First-principles data

PBE+D3(BJ) run on 3R-MoSe2 in R3m, sheet, 1 layer finished: theoretical band gap = 1.5 eV; vs lab value: MoSe2 (3-layer polytype, R3m): optical gap = 1.4 eV (nanostructure, 2 layers, 4 K, photoluminescence)
PBE run on beta-SiC, (110) slab, 6.2 Å film with H-terminated surfaces finished: theoretical band gap = 2.5 eV; vs lab value: bulk SiC (F-43m): band gap = 2.3 eV